Experimentally, Fe2O3 (R-3c) has a volume of 10.04 Å³/atom (diffraction). r2SCAN+U predicts that Fe₂O₃ (iron(III) oxide) [C2/m] has a volume of 11.1 Å³/atom. r²SCAN gives Ba₃CS [P4/nmm] a volume of 40.9 Å³/atom. r²SCAN gives La₂Ge [I4/mmm] a volume of 30.5 Å³/atom. r²SCAN predicts that Ti₃VC₄ [Cmmm] has a volume of 9.8 Å³/atom. r²SCAN gives CsRa₄B₃N₆ [Im-3m] a volume of 21.4 Å³/atom. r2SCAN+U predicts that AgCo₂O₄ [Imma] has a volume of 10.2 Å³/atom. r2SCAN+rVV10 predicts that LiLaCdTeO₆ [R3] has a volume of 11.9 Å³/atom. r2SCAN+rVV10 gives SnMo₃SiN₅ [P-1] a volume of 11.8 Å³/atom.